trigonal Ba3As2S8 (space group P-3m1, No. 164), +1.5% equibiaxial strain in (0001) by PBEsol (remark: doubtful) => hole conductivity effective mass (directional harmonic mean) 0.713 m0
hexagonal LiO, initial space group P63/mmc by MS2 => cell volume per atom 8.2 Å³/atom; vs experimental value: volume 8.37 Å³/atom (diffraction)
HfZrCo2B6 (space group C2/m) by MACE-MPA-0 (machine-learned potential) => bulk modulus B0 267 GPa
triclinic C26H12Se8 (space group P-1, No. 2) by mBEEF (remark: doubtful: it includes the strain energy of another functional's geometry) => heat of formation 0.18 eV atom⁻¹
monoclinic InAl5P2Sb4 (space group Cm, No. 8) by r2SCAN-L => heat of formation -0.32 eV atom⁻¹
AuCl3 (space group P21/c), +1% biaxial strain in the (001) plane by MACE-MPA-0+D3(BJ) (machine-learned potential) => cell volume per atom 27.2 Å³/atom; vs experimental value: unstrained AuCl3 (P21/c): volume 26.81 Å³/atom (diffraction)
tetragonal Mg7CuO8 (space group P4/mmm, No. 123) by MACE-MPA-0 (machine-learned potential) => GH 100.1 GPa, Young's modulus (Voigt–Reuss–Hill average) 247.4 GPa, elastic stiffness c11 266.1 GPa, elastic stiffness c12 101.8 GPa, elastic stiffness c13 107.6 GPa, elastic stiffness c33 242.6 GPa
monoclinic Sr2FeNbO6 (space group C2/m, No. 12) by HISS (remark: not the ground state) => cell volume per atom 12.3 Å³/atom
trigonal Zr2Ni4GaSb (space group P-3m1, No. 164), +2% strain applied along the [1-100] axis by PBEsol => electronic DOS in a window of about ±0.2 eV centered on the Fermi energy 0.560 states/eV per atom, E_strain 3.490 meV per atom, σ (uniaxial, tension positive) 3.677 GPa
hexagonal Ni5Cu (space group P-6m2, No. 187), (0001)-plane biaxial strain: +1.5%, cell clamped out of plane by vdW-DF2 => net magnetic moment μ 0.43 Bohr magnetons per atom
orthorhombic Cu2ZnSiO2Se2 (space group Fmm2, No. 42), at 8 GPa by HSE06 (remark: doubtful) => computed bandgap 0.26 eV
rhombohedral Sc6WO12 (space group R-3, No. 148), +2% strain applied along the [1-100] axis by MACE-MPA-0 (machine-learned potential) => cell volume per atom 11.8 Å³/atom; vs experimental value: unstrained Sc6WO12 (R-3): volume 11.64 Å³/atom (diffraction)